| crystal | space group | system | lab value | method | result |
|---|---|---|---|---|---|
| rhodium antimonide (Rh2Sb) | Pnma | - | volume 15.89 Å³/atom (diffraction) | DFT (r2SCAN) | cell volume per atom 16.1 Å3/atom |
| TaPd12In3 intermetallic | P4/mmm | (112) face | - | DFT (r2SCAN) | vacuum work function 4.47 eV |